First-principles data

Experiment gives ZrO2 (Pca21) a = 5.26, b = 5.068, c = 5.077 Å (diffraction, on the paper's own axes). Experiment gives unstrained ZrO2 (phase not stated) a density of 5.73 g/cm³ (free from Hf). GGA-PBEsol predicts that ferroelectric orthorhombic zirconium(IV) oxide (biaxial ε_∥ = -0.5%, (001) plane) has a lattice constant a of 5.230 Å, a lattice constant b of 5.025 Å, a lattice constant c of 5.087 Å, a density of 6.122 g/cm³, a mean distance to the nearest neighbour of 2.062 Å and a shortest distance from O to its first shell of neighbours of 2.030 Å. In experiments on Nb5N6 (P63/mcm), a = 5.193, c = 10.38 Å (diffraction). r²SCAN predicts that Nb₅N₆ in P6₃/mcm has a lattice constant a of 5.209 Å, a lattice constant c of 10.41 Å, a density of 7.450 g/cm³, a mean distance to the nearest neighbour of 2.149 Å, a shortest distance from N to its first shell of neighbours of 2.135 Å and a longest distance from N to its first shell of neighbours of 2.192 Å.